At the DFT-r2SCAN level, rhombohedral Y2Pt3Zn [R-3m, #166] shows a density of 12.47 g/cm³, a mean distance to the nearest neighbour of 2.758 Å, a lattice constant a of 5.539 Å, a lattice constant c of 12.46 Å and a mean distance from the Pt site to its 12 nearest neighbours of 2.928 Å. At the GW (G₀W₀@r2SCAN) level, Bi3SbO2Te4 [Cm] (on the lattice of Bi3SbO2Se4) shows a calculated band gap of 0.89 eV. According to DFT-r2SCAN, rhombohedral RuCu5 [R32, #155] has a density of states within about 0.2 eV of the Fermi level of 0.765 states/eV per atom, a Drude plasma energy (mean over directions) of 3.072 eV, a Drude plasma energy (in the basal plane) of 3.304 eV, a Drude plasma energy (along c) of 2.547 eV, a resistivity times mean free path, ρλ (mean over directions) of 13.78 10⁻¹⁶ Ω m² and a resistivity times mean free path, ρλ (in the basal plane) of 12.27 10⁻¹⁶ Ω m². At the DFT-HSE06 level, CdHg3Te4 [R3m] (at 1.5 GPa) shows a volume of 34.1 Å³ per atom. At the MACE-MPA-0 (machine-learned potential) level, orthorhombic Cd2ZnSSe2 [Imm2, #44] shows a lowest optical phonon at the zone centre (negative if imaginary) of 43.48 cm⁻¹. At the DFT-PBEsol level, monoclinic Cu2CdSiSTe3 [Cm, #8] shows a volume of 24.9 Å³ per atom. At the DFT-r2SCAN level, Cu4SnSiS6 [Cm] (remark: without LO-TO splitting) shows a highest zone-center phonon frequency of 523 cm⁻¹. According to DFT-r2SCAN, cubic TiPtZnIn [F-43m, #216] has a formation energy of -0.48 eV per atom. At the rVV10 level, monoclinic SnClBr3 [Cc, #9] (remark: without LO-TO splitting) shows a highest zone-center phonon frequency of 314 cm⁻¹. At the DFT-PBEsol level, hexagonal LuCuSi [P6_3mc, #186] (+3% isotropic strain within the (0001) plane) shows a lowest optical phonon at the zone centre (negative if imaginary) of 99.70 cm⁻¹. According to HSEsol, monoclinic Mg3Cd2 [C2/m, #12] has a density of states within about 0.4 eV of the Fermi level of 0.274 states/eV per atom. At the PBEsol+D3 level, trigonal In3Sn2 [P-3m1, #164] (remark: doubtful: it includes the strain energy of another functional's geometry) shows a formation energy of 0.04 eV per atom. According to r2SCAN+D3(BJ)-ATM, monoclinic Li2Al2S3Se [C2, #5] (remark: doubtful) has a hole mass (harmonic mean over directions) of 0.759 m_e. At the DFT-PBEsol level, tetragonal SrSeO4 [I4_1/a, #88] shows a volume of 13.8 Å³ per atom. Experiment gives SrSeO4 (P21/c) a volume of 14.52 Å³/atom (diffraction). At the DFT-HSE06 level, orthorhombic Ir6Zn3ZrAl2 [Immm, #71] (+0.75% isotropic strain within the (100) plane) shows a calculated band gap of 0.00 eV. At the r2SCAN+D3(BJ) level, rhombohedral VN2S6 [R3, #146] shows a density of states within about 0.2 eV of the Fermi level of 0.388 states/eV per atom. According to DFT-r2SCAN, monoclinic Hg8S6TeSe [Pm, #6] has a volume of 27.5 Å³ per atom. According to DFT-PBEsol, tetragonal TiAg2Au [I4/mmm, #139] has a lattice constant a of 4.054 Å, a lattice constant c of 7.984 Å, a density of 11.66 g/cm³ and a mean distance to the nearest neighbour of 2.845 Å. According to DFT-r2SCAN, monoclinic GaAl5P5As [Cm, #8] (+2% isotropic strain within the (001) plane) (remark: without LO-TO splitting) has a highest zone-center phonon frequency of 438 cm⁻¹. At the PBEsol+SOC level, Sc3CoIn2 [P4/mmm] (+1.2% biaxial strain in the (110) plane) shows a density of states within about 0.2 eV of the Fermi level of 0.550 states/eV per atom, a largest spin moment on one atom of 0.813 μB and a largest orbital moment on one atom, in size of 0.038 μB. At the r2SCAN+rVV10+SOC level, rhombohedral Sr2RhZn [R3m, #160] shows a density of states within about 0.2 eV of the Fermi level of 0.706 states/eV per atom. According to PET-OMAD-S (machine-learned potential), hexagonal ScInS2 [P6_3/mmc, #194] (remark: without LO-TO splitting) has a highest zone-center phonon frequency of 352 cm⁻¹. According to GFN1-xTB (tight binding), rutile RuO2 (-2.25% isotropic strain within the (001) plane) has an energy relative to the unstrained cell of 9.744 meV/atom and a mean in-plane stress, positive in tension of -7.400 GPa. According to DFT-PBEsol, orthorhombic MgSi [Pnma, #62] has an electron-phonon coupling constant λ of 0.519 and an electrons' mean free path at 300 K of 5.726 nm. At the rSCAN level, trigonal HfFe2Pd9 [P-3m1, #164] (remark: not the ground state; doubtful: it includes the strain energy of another functional's geometry) shows a formation energy of -0.39 eV per atom. At the HSE06+D3(BJ) level, AsSe4SF [P1] shows a hole mass (harmonic mean over directions) of 0.603 m_e, a shear modulus (Hill average) of 8.85 GPa, a Young's modulus (Hill average) of 22.25 GPa, a highest zone-centre vibration of the computed cell of 539.8 cm⁻¹ and a Poisson's ratio (Hill average) of 0.256. According to TASK, orthorhombic Ba2SrCaTe4 [Cmmm, #65] has a hole mass (harmonic mean over directions) of 0.445 m_e. At the PET-OMat-S (machine-learned potential) level, trigonal SrMoAsO6 [P312, #149] shows a bulk modulus of 96 GPa. According to DFT-HSE06, Ga2Te5 [I4/m] (+1.2% biaxial strain in the (001) plane) has a calculated band gap of 1.69 eV. As measured, Ga2Te5 (I4/m) has a smallest direct gap of 1.36 eV (film, optical absorption corrected for scattering). At the DFT-r2SCAN level, 2H-SiC [P6_3mc, #186] (input structure: wurtzite (B4)) shows a density of 3.223 g/cm³, a mean distance to the nearest neighbour of 1.882 Å, a lattice constant a of 3.074 Å, a lattice constant c of 5.047 Å and a shortest distance from Si to another atom of 1.882 Å. Experiment gives it a density of 3.18 g/cm³ (α (2H), single crystal, whiskers) and a = 3.082, c = 5.039 Å (α, hexagonal). According to DFT-HSE06, hexagonal Ni3Sn [P6_3/mmc, #194] (under uniaxial strain of -1.2% in the [1-100] direction) has a lowest optical phonon at the zone centre (negative if imaginary) of 102.0 cm⁻¹. At the DFT-r2SCAN level, tetragonal Hf2SnSb3 [P-4m2, #115] (+2.25% isotropic strain within the (100) plane) shows a lowest optical phonon at the zone centre (negative if imaginary) of 48.44 cm⁻¹.